First-principles data

## HgIBr (C2/m)
r2SCAN+rVV10 results
average volume per atom: 36 Å^3/atom

## trigonal VMnBe₄ (P3̄m1)
r2SCAN meta-GGA results
average volume per atom: 10 Å^3/atom

## Rb2NaCrF6 (Fm-3m)
r2SCAN meta-GGA results
average volume per atom: 15 Å^3/atom
measured: volume = 14.91 Å³/atom (diffraction)

## rhombohedral Ba₃Fe₂RuO₉ (R3m)
r2SCAN meta-GGA results
average volume per atom: 13 Å^3/atom